DFT results

half-Heusler PtHfGe; DFT (PBE) (remark: without LO-TO splitting); ω_max(Γ) 191 cm-1
TiZrBa2O6 in P4/mmm, tetragonal, P = 8 GPa; r2SCANh; calculated band gap 3.67 eV [measured: TiZrBa2O6 (alloy, Pm-3m) at ambient pressure: band gap = 3.3 eV (diffuse reflectance)]